Computed values

* NbCu3 (P4/mmm, tetragonal): PET-OMAD-S (machine-learned potential) shear modulus (Hill average) 53.26 GPa, Young's modulus (Hill average) 142.9 GPa, elastic constant C11 208.3 GPa, elastic constant C12 116.1 GPa, elastic constant C13 130.5 GPa, elastic constant C33 183.8 GPa
* ZrAu4Zn3 (P4/mmm, tetragonal): PET-OMAD-S (machine-learned potential) shear modulus (Hill average) 23.60 GPa, Young's modulus (Hill average) 66.75 GPa, elastic constant C11 174.7 GPa, elastic constant C12 84.63 GPa, elastic constant C13 126.8 GPa, elastic constant C33 142.6 GPa
* Sr2PtPd3 (R-3m): PET-MAD-S 1.6 (machine-learned potential) shear modulus (Hill average) 36.06 GPa, Young's modulus (Hill average) 95.68 GPa, elastic constant C11 142.3 GPa, elastic constant C12 68.12 GPa, elastic constant C13 61.08 GPa, elastic constant C33 163.8 GPa
* BaRhAsO6 (P312, trigonal): DFT (PBEsol) shear modulus (Hill average) 41.67 GPa, Young's modulus (Hill average) 110.4 GPa, elastic constant C11 212.5 GPa, elastic constant C12 109.3 GPa, elastic constant C13 58.13 GPa, elastic constant C33 124.5 GPa
* PbCd3Se4 (Cm): PET-OMAD-S (machine-learned potential) shear modulus (Hill average) 10.66 GPa, Young's modulus (Hill average) 28.86 GPa, Poisson's ratio (Hill average) 0.354, longitudinal speed of sound in a polycrystal 2.741 km/s, transverse speed of sound in a polycrystal 1.302 km/s, elastic Debye temperature 142.9 K
* ZnIn2SnSb4 (I-42m, tetragonal): DFT-LDA shear modulus (Hill average) 24.44 GPa, Young's modulus (Hill average) 62.78 GPa, elastic constant C11 70.37 GPa, elastic constant C12 37.44 GPa, elastic constant C13 37.30 GPa, elastic constant C33 71.45 GPa
* CaRh3Ga2 (P6/mmm, hexagonal): DFT (PBEsol) shear modulus (Hill average) 67.45 GPa, Young's modulus (Hill average) 174.8 GPa, elastic constant C11 207.0 GPa, elastic constant C12 77.00 GPa, elastic constant C13 122.0 GPa, elastic constant C33 260.3 GPa
* AlNbO4 (P2/c, monoclinic): DFT (PBEsol) shear modulus (Hill average) 91.97 GPa, Young's modulus (Hill average) 240.9 GPa, energy relative to the C2/m structure 18.02 meV/atom, Poisson's ratio (Hill average) 0.310, longitudinal speed of sound in a polycrystal 8.103 km/s
* HfTi2GeO8 (Cmmm, orthorhombic): DFT (PBEsol) shear modulus (Hill average) 112.9 GPa, Young's modulus (Hill average) 290.2 GPa, Poisson's ratio (Hill average) 0.285, longitudinal speed of sound in a polycrystal 7.787 km/s, transverse speed of sound in a polycrystal 4.272 km/s
* RuGa2 (Fddd, orthorhombic): PET-OMAD-S (machine-learned potential) shear modulus (Hill average) 83.84 GPa, Young's modulus (Hill average) 215.1 GPa, Poisson's ratio (Hill average) 0.283, longitudinal speed of sound in a polycrystal 5.369 km/s, transverse speed of sound in a polycrystal 2.953 km/s, elastic Debye temperature 408.1 K; vs experiment: Debye temperature 450 K (orthorhombic TiSi2 type, ceramic, from elastic constants, ultrasonic pulse echo)
* AlGa3Se6 (P1): PET-OMAD-S (machine-learned potential) shear modulus (Hill average) 22.40 GPa, Young's modulus (Hill average) 54.03 GPa, Poisson's ratio (Hill average) 0.206, longitudinal speed of sound in a polycrystal 3.545 km/s, transverse speed of sound in a polycrystal 2.157 km/s, elastic Debye temperature 244.3 K
* InSiTe2S (C2, monoclinic): SevenNet-l3i5+D3(BJ) (machine-learned potential) shear modulus (Hill average) 13.40 GPa, Young's modulus (Hill average) 34.20 GPa, highest zone-centre vibration of the computed cell 544.8 cm⁻¹, energy of mixing from InSiTe3 and InSiS3 in the P-31m structure -8.922 meV/atom, Poisson's ratio (Hill average) 0.276
* Sn6SeTe5 (C2/m, monoclinic): PET-OMAD-S (machine-learned potential) shear modulus (Hill average) 21.43 GPa, Young's modulus (Hill average) 55.79 GPa, Poisson's ratio (Hill average) 0.302, longitudinal speed of sound in a polycrystal 3.393 km/s, transverse speed of sound in a polycrystal 1.808 km/s, elastic Debye temperature 193.2 K
* Al5P3O3 (Pmm2, orthorhombic): SevenNet-0 (machine-learned potential) shear modulus (Hill average) 26.03 GPa, Young's modulus (Hill average) 69.50 GPa, Poisson's ratio (Hill average) 0.335, longitudinal speed of sound in a polycrystal 6.795 km/s, transverse speed of sound in a polycrystal 3.383 km/s, elastic Debye temperature 428.8 K
* TiPt2S5Se (P3m1, trigonal): rVV10 shear modulus (Hill average) 29.27 GPa, Young's modulus (Hill average) 72.73 GPa, elastic constant C11 157.8 GPa, elastic constant C12 47.23 GPa, elastic constant C13 24.76 GPa, elastic constant C33 34.83 GPa
* Ca2LaNbO6 (C2/m, monoclinic): SevenNet-0 (machine-learned potential) shear modulus (Hill average) 47.37 GPa, Young's modulus (Hill average) 125.7 GPa, Poisson's ratio (Hill average) 0.326, longitudinal speed of sound in a polycrystal 6.308 km/s, transverse speed of sound in a polycrystal 3.202 km/s, elastic Debye temperature 436.6 K